Calculated properties

hexagonal PrPdSn (P-62m) was studied in HSE06, where its calculated bandgap equals 0.00 eV. Within SOGGA, tetragonal Li2MgHgSb2 (P-4m2) is found to have a frequency of the lowest Γ-point optical mode (negative values denote imaginary frequencies) of 38.32 cm^-1. Within r²SCAN, In4PAsSb2 (Pmm2) (+0.5% biaxial strain in the (001) plane) is found to have a frequency of the lowest Γ-point optical mode (negative values denote imaginary frequencies) of 37.52 cm^-1. face-centered cubic iridium was studied in r²SCAN, where its bulk elastic modulus equals 379 GPa. Experimentally, it has a bulk modulus of 341 GPa (fcc, powder, 300 K, XRD in diamond-anvil cell). Within PBEsol, Zn5SSe2Te2 (R3m) is found to have a mh* (harmonic average over directions) of 0.201 m_e, a polycrystalline shear modulus in the Voigt-Reuss-Hill approximation of 27.08 GPa, a Young's modulus (Voigt–Reuss–Hill average) of 70.50 GPa, an elastic constant C11 of 100.9 GPa and an elastic constant C12 of 39.77 GPa. ScZr2MgN (P4/mmm) (on the lattice of ScZr2ZnN) was studied in PET-OMat-S (machine-learned potential) (remark: without LO-TO splitting), where its ω_max(Γ) equals 576 cm^-1. tetragonal Ta2VAlN2 (P4/nmm) was studied in LDA, where its mean density of states in a window of roughly ±0.4 eV centred on EF equals 0.418 states/eV per atom. Within HSE06+D3, orthorhombic Lu2Sc2S4BrCl3 (Fmm2) is found to have a formation energy referenced to the Pmm2 phases of LuScS2Br2 and LuScS2Cl2 of 2.718 meV atom⁻¹. Within HSE06, NaLuSb2O6 (R3) (on the lattice of NaLuBi2O6) is found to have a calculated bandgap of 2.66 eV. hexagonal niobium disulfide (P63/mmc) (in the unit cell of NbSe2) was studied in r²SCAN+D3(BJ), where its mean nearest-neighbour (NN) spacing equals 2.504 Å and its S-site bond length averaged over the 3 nearest neighbours equals 2.504 Å. orthorhombic CoPt3O6 (Cmmm) (external pressure of 2 GPa) was studied in r²SCAN+rVV10 (remark: not the ground state), where its calculated bandgap equals 0.43 eV. Within BEEF-vdW, monoclinic Ga6AsP2Sb3 (C2/m) is found to have an E_form of 0.02 eV atom⁻¹. orthorhombic Ba2Zn4AlGaSn2 (Amm2) was studied in LDA, where its mean density of states in a window of roughly ±0.4 eV centred on EF equals 0.351 states/eV per atom. L10 NiFe (P4/mmm) ([100] axis strained uniaxially by +1.5%) was studied in LDA, where its mean density of states in a window of roughly ±0.2 eV centred on EF equals 0.793 states/eV per atom, its spin polarisation of the electronic states near the Fermi level equals -2.68 %, its max. atomic spin moment ms equals 2.293 Bohr magnetons, its E_strained − E_unstrained equals 2.423 meV atom⁻¹ and its uniaxial stress (tension positive) equals 4.687 GPa. In experiments on unstrained Fe0.5Ni0.5 (alloy, Fm-3m), the ordered moment is 2.6 μB (for Fe, neutron diffraction and magnetometry). Within HSE06, tetragonal Hf2VPd2 (I4/mmm) is found to have a mean density of states in a window of roughly ±0.4 eV centred on EF of 0.346 states/eV per atom, a spin polarisation of the electronic states near the Fermi level of -9.85 % and a max. atomic spin moment ms of 2.494 Bohr magnetons. monoclinic Pb2Sn2SeSTe2 (Pm) was studied in PET-MAD-S 1.6 (machine-learned potential), where its bulk elastic modulus equals 27 GPa. monoclinic Sn5S2SeTe2 (C2/m) was studied in r²SCAN, where its E_form equals -0.33 eV atom⁻¹. tetragonal Zn5Tl2S8 (I-4m2) was studied in PBEsol, where its frequency of the lowest Γ-point optical mode (negative values denote imaginary frequencies) equals 38.90 cm^-1. Within r²SCAN, A15 Cr3Pt (external pressure of 3 GPa) is found to have a calculated bandgap of 0.00 eV. Within PBEsol, trigonal RbLiSnCl6 (P312) ((0001) in-plane biaxial strain of +0.8%) is found to have a volume of 29.8 Å^3/atom. monoclinic Al2S2Te (C2/m) was studied in rVV10, where its volume equals 24.6 Å^3/atom. Bi2TeO6 (Ccce) was studied in PBEsol, where its calculated smallest direct gap equals 1.640 eV. Within LDA, Sc3Te (Cmcm) is found to have an E_form of -0.68 eV atom⁻¹. ZnIn3PTe4 (P1) was studied in r²SCAN, where its frequency of the lowest Γ-point optical mode (negative values denote imaginary frequencies) equals 55.94 cm^-1.